First-principles data

1. orthorhombic NiPtSn8 [C222, no. 21]: HSE06 (remark: doubtful: it includes the strain energy of another functional's geometry) energy of formation -0.18 eV/atom
2. monoclinic Ba2SrHgO4 [P2/m, no. 10]: PET-OMat-S (machine-learned potential) bulk modulus 49 GPa
3. orthorhombic MgCu2GeTe4 [Amm2, no. 38]: r2SCAN density of states within about 0.4 eV of the Fermi level 0.367 states/eV per atom, energy relative to the I-42m order 54.59 meV/atom
4. AlSe2 [P63/mmc]: rev-vdW-DF2 (remark: doubtful) density of states within about 0.2 eV of the Fermi level 0.379 states/eV per atom
5. trigonal Ba3MgTa2O9 [P-3m1, no. 164], P = 3 GPa: HISS mean electron mass 0.65 m_e
6. cubic InTe [Fm-3m, no. 225], -2.4% uniaxial strain parallel to [111]: PBEsol volume 28.7 Å³/atom; vs experiment: unstrained InTe (Fm-3m): volume = 29.22 Å³/atom (diffraction)
7. MoAu3 [R-3m]: TM volume 16.6 Å³/atom
8. hexagonal TiIr3SiGe [P-6m2, no. 187]: r2SCAN energy of formation -0.14 eV/atom
9. hexagonal GaS, +0.75% uniaxial strain parallel to [11-20]: r²SCAN0 computed band gap 3.32 eV; vs experiment: unstrained GaS (P63/mmc): band gap = 2.5 eV
10. SiC [P3m1]: PBEsol volume 10.7 Å³/atom; vs experiment: SiC (24-layer polytype, R3m): volume = 10.37 Å³/atom (diffraction)
11. tetragonal SrAl2S4 [I422, no. 97]: PET-MAD-S 1.6 (machine-learned potential) shear modulus (Hill average) 25.78 GPa, Young's modulus (Hill average) 63.81 GPa, elastic constant C11 62.05 GPa, elastic constant C12 24.75 GPa, elastic constant C13 18.88 GPa, elastic constant C33 129.6 GPa
12. orthorhombic YScO3 [Pmn21, no. 31]: MACE-MPA-0+D3(BJ) (machine-learned potential) volume 11.7 Å³/atom
13. monoclinic C20H12Br2N4O4 [Cc, no. 9]: rVV10 energy of formation -0.20 eV/atom
14. PdPbS2Te [C2/m]: OFR2 (remark: doubtful: it includes the strain energy of another functional's geometry) energy of formation -0.34 eV/atom
15. tetragonal Na2TlNbO4 [I-42m, no. 121], ε_biax = +1% in the (110) plane: r2SCAN mean electron mass 0.65 m_e
16. PtSn4S10 [P-3m1]: rev-vdW-DF2 mean electron mass 0.49 m_e
17. orthorhombic MnRu3 [Pmmn, no. 59], ε_biax = -2.4% in the (001) plane: PET-OMat-S (machine-learned potential) volume 12.7 Å³/atom
18. rhombohedral Hf3Si4C2Ge5 [R3m, no. 160]: LDA energy of formation 0.20 eV/atom
19. Ge2W [I4/mmm]: AM05 (remark: doubtful: it includes the strain energy of another functional's geometry) energy of formation -0.04 eV/atom
20. RbNiO6I [P312], at 4.5 GPa: PBEsol median energy of the optical transitions 3.715 eV
21. Sr2Hf2ZrO8 [C2/m], on the lattice of Ba2Hf2ZrO8: PBEsol mean electron mass 1.26 m_e
22. tetragonal Sc2Au [I4/mmm, no. 139]: r2SCAN volume 21.7 Å³/atom
23. orthorhombic SnSi2O6 [C222, no. 21], +2.4% biaxial strain parallel to (001), zero out-of-plane strain: PBEsol computed smallest direct gap 3.112 eV
24. monoclinic Cu2InAlO4 [P2/m, no. 10]: PBEsol volume 11.7 Å³/atom
25. ZnPbGe4N2 [P-6m2]: rVV10 volume 18.4 Å³/atom
26. rhombohedral Nb2Fe3Co [R-3m, no. 166]: MACE-MPA-0 (machine-learned potential) (remark: without LO-TO splitting) top optical phonon 303 cm-1
27. tetragonal LaNiAs2 [P4/nmm, no. 129]: r2SCAN lattice constant a 4.015 Å, lattice constant c 10.16 Å, density 7.050 g/cm³, mean distance to the nearest neighbour 2.680 Å, shortest distance from La to its first shell of neighbours 3.157 Å, longest distance from La to its first shell of neighbours 3.307 Å
28. tetragonal ZrNbSi2Sb2 [P4mm, no. 99]: MS-PBEl volume 19.1 Å³/atom
29. monoclinic Hf6Al2PN [C2/m, no. 12]: r2SCAN mean distance from the Hf site to its first shell of neighbours 2.344 Å
30. trigonal Hf6PtSn [P-3, no. 147]: PET-MAD-S 1.6 (machine-learned potential) volume 20.5 Å³/atom
31. rhombohedral In3Al2As2Sb3 [R3m, no. 160], ε_biax = -1% in the (0001) plane: r²SCANh computed smallest direct gap 0.280 eV
32. monoclinic Ge2H7NS [Cc, no. 9]: B1WC computed smallest direct gap 4.018 eV